We ran GGA-PBE on Pd2Pt3 (I4/mmm) (on the lattice of Pd2Ni3) and found that its mean distance to the closest neighbouring atom is 2.585 Å and its mean bond length between the Pt site and its 12 nearest neighbours is 2.636 Å.
When orthorhombic W3MoS6Se2 (Imm2) (-1% (010) biaxial strain) is calculated with PET-MAD-S 1.6+D3(BJ) (machine-learned potential), the cell volume per atom is 18.3 A^3/atom.
We ran GGA-PBEsol on CoRuAl (F-43m) (on the lattice of CoCuAl) and found that its mean distance to the closest neighbouring atom is 2.366 Å and its mean bond length between the Ru site and its 8 nearest neighbours is 2.366 Å.
When orthorhombic VRuB (Pmma) is calculated with GGA-PBE, the calculated gap between occupied and unoccupied bands at the sampled k-points (may overestimate the band gap, reported as 0 below 0.1 eV) is 0.00 eV.
We ran GGA-PBEsol on rhombohedral Co4SiGe3 (R3) and found that its formation enthalpy is -0.40 eV/atom.
We ran MACE-MPA-0 (machine-learned potential) on CoFePt2Ni4 (Pmmm) (-0.8% biaxial strain in the (001) plane) and found that its energy relative to the unstrained structure is 1.441 meV atom⁻¹ and its average in-plane normal stress (+ tensile, − compressive) is -2.366 GPa.
When rhombohedral Bi (R-3m) is calculated with MACE-MPA-0 (machine-learned potential), the bulk modulus B is 31 GPa. In experiments on Bi (R-3m), the bulk modulus is 33 GPa (298 K).
We ran GGA-PBE on a 2D sheet of Mg2SnSe6O (remark: doubtful) and found that its EA is 4.50 eV.
When orthorhombic SiGe (Imm2) is calculated with GGA-PBEsol, the bulk modulus B is 78 GPa.
When GeSiO4 (Cmmm) (+1.2% uniaxial strain along [100]) is calculated with GGA-PBE, the longest O–X distance (X = first-shell neighbor) is 1.962 Å and the mean transverse normal strain is -0.128 %.
We ran RPBE on a sheet of NbWS4 (+3.6% biaxial strain in its plane) and found that its density of states N(E) averaged over approximately E_F ± 0.2 eV is 0.407 states/eV per atom.
When CdHgMn2S4 (P3m1) (on the lattice of CdHgZn2S4) is calculated with optB88-vdW, the highest spin magnetic moment among all atomic sites is 4.608 μB.
When trigonal Ti3VAl2C2 (P3m1) (+1% (0001) biaxial strain) is calculated with r2SCAN meta-GGA, the cell volume per atom is 13.5 A^3/atom.
When monoclinic Ga4PAs2Sb (Pm) is calculated with GGA-PBE (remark: doubtful), the Hill shear modulus is 37.39 GPa, the VRH-averaged elastic modulus E is 91.15 GPa, the Voigt-Reuss-Hill Poisson ratio ν_VRH is 0.219, the empirically estimated Vickers hardness is 5.646 GPa, the longitudinal sound velocity v_l (polycrystalline) is 4.588 km/s and the transverse acoustic velocity v_T in polycrystalline form is 2.752 km/s.
When WMo3S8 (Pmm2) is calculated with PBE+D3(BJ), the unit-cell edge length a is 3.150 Å, the b lattice parameter is 12.08 Å, the lattice constant c is 5.456 Å, the theoretical density is 5.822 g/cm3 and the mean distance to the closest neighbouring atom is 2.400 Å.
We ran GGA-PBE on cubic SrTiO3 (Pm-3m) (+1.5% (001) biaxial strain) and found that its cell volume per atom is 12.5 A^3/atom. When unstrained SrTiO3 (Pm-3m) is measured, the volume is 11.85 Å³/atom (diffraction).
We ran GGA-PBEsol on TaNbW2 (F-43m) (at 6 GPa) and found that its softest optical mode frequency at q = 0 (negative if unstable) is 171.0 cm^-1.
When W2SeTe3 (P3m1) (at 6 GPa) is calculated with rev-vdW-DF2, the cell volume per atom is 22.5 A^3/atom.
When tetragonal ZnCdPbO3 (P4mm) is calculated with r2SCAN meta-GGA, the density of states N(E) averaged over approximately E_F ± 0.4 eV is 0.046 states/eV per atom.
When orthorhombic EuDyCuS3 (Pnma) is calculated with PBE+U, the formation enthalpy is -1.94 eV/atom.
We ran r2SCAN meta-GGA on orthorhombic MnFe2Pt3Ni6 (Pmm2) and found that its cell volume per atom is 12.4 A^3/atom.
When antiperovskite La3AlN (Pm-3m) is calculated with GGA-PBEsol, the bulk modulus B is 72 GPa.
We ran r2SCAN meta-GGA on WO2 (P21/c) and found that its mean bond length between the W site and its 7 nearest neighbours is 2.078 Å.
When monoclinic CaHfH6 (C2/m) is calculated with PET-OMAD-S (machine-learned potential), the formation enthalpy is -0.43 eV/atom.